DFT-LDA gives the Co-Ag-Pd compound Co<sub>10</sub>AgPd<sub>3</sub> (space group Pm) a magnetization M of 1.3 μB per atom.
GGA-PBEsol predicts that the (100) surface of YMnAs2 (space group P4/nmm) (7.7 Å film) has a magnetization M of 0.6 μB per atom.
r²SCAN gives CaCu5-type GdCo<sub>5</sub> a magnetization M of 2.5 μB per atom. As measured, it has a saturation moment per atom of 0.2283 μB (low-temperature experimental moment).
GGA-PBEsol gives a (110) film of Fe (approx. thickness 11 Å, Rh instead of the outermost Fe) (remark: doubtful) a magnetization M of 0.4 μB per atom.
GGA-PBE predicts that the W-Co-Mo compound W<sub>2</sub>Co<sub>5</sub>Mo (space group Cmmm) has a magnetization M of 0.2 μB per atom.
GGA-PBEsol predicts that the (100) surface plane of VSnO<sub>4</sub> (vanadium tin oxide) (space group Cmmm) (film thickness 9.7 Å) has a magnetization M of 0.2 μB per atom.
DFT-LDA gives LiMnPO<sub>4</sub> (100) (space group I-4) (film thickness 7.2 Å) a magnetization M of 0.7 μB per atom.
GGA-PBEsol gives MnVO<sub>3</sub> (manganese vanadium oxide) (space group R3c) a magnetization M of 1.2 μB per atom.
GGA-PBEsol predicts that a (100) film of VO<sub>2</sub> (vanadium oxide) (approx. thickness 9 Å, S instead of the outermost O) has a magnetization M of 0.3 μB per atom.
RPBE gives Cu2MnSnS4 (space group Fmm2) a magnetization M of 0.6 μB per atom. As measured, Cu2MnSnS4 (I-42m) has a saturation moment per atom of 0.5875 μB (in a saturating field, 1.4 K, vibrating-sample magnetometry).
GGA-PBE predicts that the (001) surface of V4GaS8 (space group F-43m) (9.8 Å film) has a magnetization M of 0.4 μB per atom.
GGA-PBE gives the Co-Fe compound CoFe (space group Imma) a magnetization M of 2.2 μB per atom. When CoFe (phase not stated) is measured, the saturation moment per atom is 2.4 μB (293 K).
GGA-PBEsol gives CoNi2 (space group C2/m) a magnetization M of 1.0 μB per atom.
LDA (VWN) predicts that Mn3Si (space group Fm-3m) has a magnetization M of 0.0 μB per atom.
optB88-vdW gives CsNiCl<sub>3</sub> (cesium nickel chloride) (space group P6<sub>3</sub>/mmc) a magnetization M of 0.4 μB per atom.
GGA-PBEsol predicts that the (11-20) surface of MnTe (space group P63/mmc) (6.2 Å film) (remark: not the ground state) has a magnetization M of 2.0 μB per atom.
GGA-PBEsol gives a (001) film of Co-Al compound CoAl<sub>2</sub> (approx. thickness 8 Å, Ti instead of the outermost Al) a magnetization M of 0.6 μB per atom.
GGA-PBE predicts that the La-Co-Zn compound LaCo<sub>4</sub>Zn (space group P-6m2) has a magnetization M of 0.7 μB per atom.
PBE+D3(BJ) predicts that Hf<sub>2</sub>VSe<sub>6</sub> (hafnium vanadium selenide) (space group C2/m) has a magnetization M of 0.1 μB per atom.
GGA-PBE predicts that the Mn-Ni-In-Ga compound Mn<sub>3</sub>Ni<sub>6</sub>InGa<sub>2</sub> (space group P-3m1) has a magnetization M of 1.0 μB per atom.
GGA-PBE predicts that the (11-20) surface of CdMnTe2 (space group P-3m1) (4.2 Å film) has a magnetization M of 1.2 μB per atom.
GGA-PBE gives the (110) surface plane of Co-Pt-Ni-Al compound CoPtNiAl<sub>3</sub> (space group C2/m) (film thickness 14.6 Å) a magnetization M of 0.0 μB per atom.
GGA-PBE gives L11 CoPt (11-20) (film thickness 5.4 Å) a magnetization M of 1.1 μB per atom.
r2SCAN+rVV10 gives a sheet of 1T-CrTe<sub>2</sub> (2-layer stack) a magnetization M of 0.9 μB per atom.